elemental chlorine in Fmmm was studied in HSE06+D3, where its calculated lowest direct bandgap equals 3.472 eV. C5H5Br2N in Pca21 (under 3 GPa pressure) was studied in r2SCAN+D3(BJ), where its calculated lowest direct bandgap equals 2.521 eV. Sn2Al2AgLiSe8 in Imm2 was studied in HSE12s, where its calculated lowest direct bandgap equals 0.892 eV and its median photon energy of the optical transitions equals 5.350 eV. TiLa2MgO6 in R-3 (lattice fixed to that of MgLa2SnO6) was studied in mBEEF, where its calculated lowest direct bandgap equals 3.729 eV. Within hybrid DFT (HSE06), WInN3 in Pmc21 (+3% equibiaxial strain in (001), other strain components zero) is found to have a calculated lowest direct bandgap of 1.913 eV and a median photon energy of the optical transitions of 4.623 eV. Hf2InYO7 in Imma was studied in hybrid DFT (HSE06), where its calculated lowest direct bandgap equals 2.790 eV. Zn2Mg2PbSeTe4 in Cm (lattice fixed to that of HgMg2Zn2SeTe4) was studied in hybrid DFT (HSE06), where its calculated lowest direct bandgap equals 1.626 eV. ilmenite-type calcium metastannate (biaxial ε∥ = -4.5%, (0001) plane) was studied in TASK, where its calculated lowest direct bandgap equals 5.750 eV. AlGa3As3Sb in R3m (biaxial ε∥ = +1.2%, (0001) plane) was studied in hybrid DFT (HSE06), where its calculated lowest direct bandgap equals 0.629 eV, its strain energy Es equals 3.045 meV atom⁻¹ and its mean in-plane stress σ∥ (positive = tensile) equals 1.790 GPa. PNO2F6 in C2/m (+1% biaxial strain in the (001) plane) was studied in B1WC, where its calculated lowest direct bandgap equals 5.403 eV. C4H5BrN2O in P-1 was studied in HSE06+D3, where its calculated lowest direct bandgap equals 5.236 eV. Mg2Pb3Se3S2 in Imm2 was studied in DFT-PBEsol, where its calculated lowest direct bandgap equals 0.871 eV. Within vdW-DF-C09, NiKO6I in P312 (+1.2% axial strain in the [0001] direction) is found to have a calculated lowest direct bandgap of 1.202 eV. Within r2SCANh, Au2NaRb3As2 in Pm is found to have a calculated lowest direct bandgap of 1.601 eV. triclinic disilver dimolybdate (biaxial ε∥ = -1%, (100) plane) was studied in r2SCANh, where its calculated lowest direct bandgap equals 3.151 eV. As measured, unstrained Ag2Mo2O7 (P-1) has a smallest direct gap of 2.71 eV (diffuse reflectance). coesite (silicon(IV) oxide) was studied in mBJ, where its calculated lowest direct bandgap equals 8.213 eV. Measurements on SiO2 (P42/mnm) find an optical gap of 8.75 eV (single crystal, 290 K, optical absorption threshold). Within hybrid DFT (HSE06), Al6GaNAs6 in Cm (+2.4% axial strain in the [100] direction) is found to have a calculated lowest direct bandgap of 0.983 eV. ZnMoO4 in I41/a was studied in hybrid DFT (HSE06), where its calculated lowest direct bandgap equals 3.246 eV. In experiments on ZnMoO4 (wolframite, P2/c), the band gap is 3.22 eV. Within hybrid DFT (HSE06), Mg6Te5Se in C2/m is found to have a calculated lowest direct bandgap of 1.144 eV. Within SG4, Sn3O4 in P21/c (-3% biaxial strain in the (100) plane) is found to have a calculated lowest direct bandgap of 1.931 eV. Within evGW@r2SCAN, BiZn2SbO6 in R-3 is found to have a calculated lowest direct bandgap of 4.365 eV and a median photon energy of the optical transitions of 9.217 eV. Within SCAN+rVV10, PbCs2F2Br4 in C2/m (lattice fixed to that of Cs2SnF2Br4) is found to have a calculated lowest direct bandgap of 1.568 eV. Within DFT (LDA), InAl3As2P2 in P3m1 (-1.5% uniaxial strain along [11-20], other dimensions held) is found to have a calculated lowest direct bandgap of 1.546 eV. Within GAM, indium gallium zinc oxide in R3m (+3% equibiaxial strain in (11-20), other strain components zero) is found to have a calculated lowest direct bandgap of 1.038 eV. When unstrained InGaZnO4 (R-3m) is measured, the band gap is 3.27 eV (powder, optical gap). AlBNP in C2/m was studied in hybrid DFT (HSE06), where its calculated lowest direct bandgap equals 2.318 eV and its harmonic average of the effective mass of holes over crystal directions equals 0.684 m_0. Within HSE06+D3(BJ), C2H5Cl in P21/c (under 3 GPa pressure) is found to have a calculated lowest direct bandgap of 7.223 eV. In2Ag2STe3 in C2 (under 1.5 GPa pressure) was studied in hybrid DFT (HSE06), where its calculated lowest direct bandgap equals 1.125 eV. Within hybrid DFT (HSE06), Ca5B3O9F in Cm is found to have a calculated lowest direct bandgap of 6.021 eV. mercuric cyanamide in P21/c (biaxial ε∥ = -0.5%, (001) plane) was studied in r2SCAN+rVV10, where its calculated lowest direct bandgap equals 2.315 eV. Within r2SCAN0, LiNbO3-type zinc tin trioxide in R3c is found to have a calculated lowest direct bandgap of 4.520 eV. In the lab, it shows a band gap of 3.4 eV. wurtzite-stannite copper zinc silicon selenide was studied in hybrid DFT (HSE06), where its calculated lowest direct bandgap equals 1.715 eV and its median photon energy of the optical transitions equals 6.089 eV. In the lab, it shows a smallest direct gap of 2.35 eV (wurtz-stannite, 300 K). Within DSH, C4H9PO4Se in Pc is found to have a calculated lowest direct bandgap of 7.105 eV.